Bi₂Ni₂TiMg in R3m, (112̄0)-oriented surface, 4.3 Å film; GGA-PBEsol; computed min. direct gap 0.352 eV
TiF₄ in I4/mmm; PBE+D3(BJ); highest zone-center phonon frequency of the computed cell 719.6 cm^-1
FeZr₆Te₂ in P31m; r²SCAN; density of states N(E) averaged over approximately E_F ± 0.4 eV 0.789 states/eV per atom
lonsdaleite (C) in P63/mmc; GGA-PBE; cell length a 2.509 Å; lattice parameter c 4.176 Å; mass density 3.504 g/cm^3; average nearest-neighbor distance 1.540 Å; shortest distance between non-H atoms 1.540 Å; vs experiment: a = 2.49, c = 4.144 Å (diffraction); C (phase not stated): density = 2.25 g/cm³ (black form)
orthorhombic MgSiN₂, (010)-oriented surface, 6.5 Å film; GGA-PBEsol; average nearest-neighbor distance 1.774 Å; z_max − z_min of the slab's atomic positions 5.272 Å; minimum interatomic distance 1.645 Å
GaAl3N4 in P3m1, O substituting for N (site 1 of 4), 1 in 16; LDA; cell length a 3.115 Å; lattice parameter c 10.06 Å; average distance from the dopant site to its 4 nearest neighbors 1.944 Å; change in cell volume per atom 1.018 %
TiNaAsCl in R3m; PET-MAD-S 1.6 (machine-learned potential); lowest Γ-point phonon frequency excluding acoustic modes (imaginary reported as negative) 113.4 cm^-1
WMo₂O₉ in P3̄m1; r²SCAN; average volume per atom 14 Å3/atom
Ga₂SeS, neutral Va_Se in a sheet, 48-atom cell; GGA-PBE; thickness between the outermost atoms 3.756 Å; average outward movement of the atoms coordinating the defect site -0.083 Å; largest displacement of a host atom 0.554 Å
AlBNSb in P3m1, (112̄0)-oriented surface, 6.8 Å film; r²SCAN; surface formation energy 0.2 J m-2
MnSbS2Br in C2/m, (010) surface, 7.6 Å film; GGA-PBEsol; surface formation energy 0.4 J m-2
GaIn₅PSbAs₄ in Cm; WC; computed band gap 0.0 eV
V₃Ga₃N₈ in Pm, C_N (site 3 of 8), 1 in 16; GGA-PBEsol; total spin magnetic moment of the cell 0.999 μB; maximum spin magnetic moment on a single atom 0.289 μB
ZnHgSeTe in R3m, Bi_Te, 1 in 7; LAK (remark: doubtful); total spin magnetic moment of the cell 0.250 μB; maximum spin magnetic moment on a single atom 0.093 μB
MgGeO₃ in R32; MACE-MPA-0 (machine-learned potential); formation energy -2.2 eV/atom; vs experiment: MgGeO3 (phase not stated): formation enthalpy = -1208.3 kJ/mol (298 K)
GaIn₃Te₄ in I4̄2m, (100)-oriented surface, 4.1 Å film; r²SCAN; surface formation energy 0.2 J m-2
Ni4CuAl5 in P4/m, neutral Ni vacancy, 30-atom cell, from the pure elements; PET-OMat-S (machine-learned potential); formation energy 1.0 eV
ZrHfO₄ in Pc, (010)-oriented surface, 10.1 Å film; GGA-PBEsol; ionization potential 6.9 eV
CuNi, (112̄0) slab, about 7 Å thick ({110} on the underlying cubic axes), with Pt for the outermost Cu; GGA-PBEsol; computed band gap 0.0 eV
TiHfSi₂ in Pmn2₁, (100)-oriented surface, 5.5 Å film; GGA-PBEsol; average nearest-neighbor distance 2.482 Å; z_max − z_min of the slab's atomic positions 3.933 Å; minimum interatomic distance 2.389 Å
NiTaSi in F4̄3m, (110)-oriented surface, 9.9 Å film; GGA-PBEsol; average nearest-neighbor distance 2.374 Å; z_max − z_min of the slab's atomic positions 8.163 Å; minimum interatomic distance 2.296 Å
h-GaTe, ultrathin sheet, 1 layer; LDA; cleavage energy E_cl 0.2 J m-2
ZrHf₃N₄ in Cm; GGA-PBE; cell length a 6.335 Å; unit-cell edge length b 10.93 Å; lattice parameter c 3.167 Å
ZrTi2N2O in I4mm, (110) surface, 8.7 Å film; GGA-PBEsol; computed band gap 0.0 eV
Zn₁₇LuDy in R3m; GGA-PBEsol; density of states N(E) averaged over approximately E_F ± 0.4 eV 0.475 states/eV per atom; spin polarization near E_F -50.70 %; maximum spin magnetic moment on a single atom 4.693 μB
anti-ThCr2Si2-type BiLa₂O₂, (101)-oriented surface, 7.7 Å film; SevenNet-0 (machine-learned potential); surface formation energy 0.5 J m-2
2H-WS₂ in P6₃/mmc, Br_S, under +2.4% of biaxial strain in the (0001) plane, 1 in 16; PBE+D3(BJ); energy of substitution 1.9 eV
PdNiGaAs in Pmn21, (010) surface, 16.9 Å film; GGA-PBEsol; surface formation energy 1.5 J m-2
TiHfN₂ in P4/mmm, (110)-oriented surface, 6.6 Å film; GGA-PBE; workfunction 2.4 eV
GaAlCl₆ in C2; PBE+D3(BJ); static dielectric constant ε_0 7
Ga₃PO₇ in R3m, neutral Va_Ga, 33-atom cell; GGA-PBE; average outward movement of the atoms coordinating the defect site 0.057 Å; largest displacement of a host atom 0.246 Å
Sn2S3Se in P21/m, sheet, 1 layer; r²SCAN+D3(BJ); formation energy -0.5 eV/atom